DFT results

When ordered Sn0.0625Ge0.0625Si0.875 [P-42m] (uniaxial [100] strain of -3%) is calculated with PBEsol, the volume per atom is 20.7 Å3/atom.
When TiGe [Fm-3m] is calculated with PBEsol, the density of states within about 0.2 eV of the Fermi energy is 0.304 states/eV per atom and the mean magnitude of the group velocity on the Fermi surface is 3.657 10⁵ m/s.
When FeCoPdNi [Pmmm] is calculated with SevenNet-0 (machine-learned potential), the volume per atom is 12.3 Å3/atom.
We ran PBE on rocksalt YN and found that its Voigt–Reuss–Hill shear modulus is 119.7 GPa, its Young's modulus (Voigt–Reuss–Hill average) is 287.4 GPa, its stiffness matrix element C11 is 311.5 GPa, its stiffness matrix element C12 is 84.60 GPa and its stiffness matrix element C44 is 124.0 GPa.
When Pb2MgSe2Te [P-3m1] (uniaxial [0001] strain of +2.4%) is calculated with PBEsol, the mean ε_trans is -0.822 %.
When Ca3In [Fm-3m] is calculated with PBEsol, the density of states within about 0.2 eV of the Fermi energy is 0.689 states/eV per atom and the mean magnitude of the group velocity on the Fermi surface is 4.103 10⁵ m/s.
We ran PBEsol on Sr2FeTaO6 [P4/mmm] (uniaxially strained by +1.5% along [100], zero transverse strain) and found that its density of states within about 0.2 eV of the Fermi energy is 0.277 states/eV per atom, its spin polarisation near the Fermi level is -43.70 %, its largest atomic spin magnetic moment is 3.142 Bohr magnetons, its E_strained − E_unstrained is 2.838 meV atom⁻¹ and its uniaxial tensile stress (negative in compression) is 5.051 GPa.
When MgZn3S4 [P3m1] (-3.6% uniaxial strain along [0001], other dimensions held) is calculated with PBEsol, the average nearest-neighbor distance ⟨d_NN⟩ is 2.303 Å, the shortest Mg–neighbor distance in the first coordination shell is 2.359 Å and the longest Mg bond length in the first coordination shell is 2.400 Å.
We ran SevenNet-0 (machine-learned potential) on B2 YZn [Pm-3m] and found that its Voigt–Reuss–Hill shear modulus is 20.29 GPa, its Young's modulus (Voigt–Reuss–Hill average) is 54.77 GPa, its stiffness matrix element C11 is 88.19 GPa, its stiffness matrix element C12 is 46.88 GPa, its stiffness matrix element C44 is 20.06 GPa and its Poisson's ratio (Voigt–Reuss–Hill average) is 0.349. Experiment gives YZn (Pm-3m) a C11 of 99.7 GPa (single crystal, single-crystal measurement), a C12 of 46.5 GPa (single crystal, single-crystal measurement) and a C44 of 47.3 GPa (single crystal, single-crystal measurement).
We ran vdW-DF-cx on ordered PdSi0.25Ge0.75 [Pm] (under an applied pressure of 5 GPa) and found that its density of states within about 0.2 eV of the Fermi energy is 0.246 states/eV per atom.
When Au [Im-3m] is calculated with PBEsol, the mass per unit volume is 19.17 g/cm3, the average nearest-neighbor distance ⟨d_NN⟩ is 2.809 Å, the cell length a is 3.243 Å and the average distance from the Au site to its 8 nearest neighbors is 2.809 Å. When Au (Fm-3m) is measured, the density is 19.3 g/cm³ (pure).
We ran GW (G0W0 from PBE) on ordered W0.5Mo0.5SSe [P-6m2] (remark: doubtful) and found that its theoretical bandgap energy is 1.54 eV. When W0.5Mo0.5SSe (alloy, P63/mmc) is measured, the optical gap is 1.74 eV (nanostructure, UV-Vis absorbance).
When Al3P2As [P3m1] (+6.75% [1-100]/[11-20] shear strain) is calculated with LDA, the E_strained − E_unstrained is 14.64 meV atom⁻¹ and the shear stress is 3.344 GPa.
When SnVSe4 [Pc] is calculated with MACE-MPA-0 (machine-learned potential), the compression modulus is 30 GPa.
When ordered SrZr0.5Hf0.5O3 [P4/mmm] is calculated with PW91, the theoretical smallest direct gap is 3.698 eV.
We ran GW (G0W0 from LDA) on GeZrO4 [Cmmm] (+2% uniaxial strain along [010]) and found that its theoretical smallest direct gap is 3.110 eV.